Computed values

With DFT-PBE, we obtain for B33 ZrNi(001) (10.1 Å thick) (remark: doubtful: it includes the strain energy of another functional's geometry) a γ_surf of 1.85 J m-2.
Calculations on beta-W-type Nb3In with MACE-MPA-0 (machine-learned potential) yield a volume of 18.9 A^3/atom. Measurements on it find a volume of 18.64 Å³/atom (diffraction).
With DFT-PBEsol, we obtain for the (001) surface of Ru2Al3 (space group I4/mmm) (7.1 Å film) (remark: doubtful: the k-mesh, or the interpolation on it, may be too coarse) an E_vac − EF of 3.40 eV.
With DFT-r2SCAN, we obtain for a Nb_Al (q = 0) center (next to 8 Al, 2 Nb and 2 W) in tetragonal NbWAl6 (space group P4/mmm, no. 123) (32 atoms per supercell, pure elements as reference) a defect formation enthalpy ΔHf of 1.10 eV.